First-principles data

TmNiO3 (Pnma) | r2SCAN | bulk modulus: 210 GPa
Rb2HgSnSe4 (I-42m), (110) surface | r2SCAN | ionization potential (IP): 3.63 eV
Sr2TiRuO6 (P4/mmm) | r2SCAN | volumetric mass density: 5.79 g/cm³ | E_hull (compound itself excluded from the hull): 15 meV atom⁻¹ | crystal binding energy relative to isolated atoms: 5.91 eV per atom | Fermi-level density of states: 0.11 per eV per atom
Mn5Sr5O13 (#83) | r2SCAN+U | cell volume per atom: 12.3 Å3/atom [measured: volume 12.29 Å³/atom (293 K, diffraction)]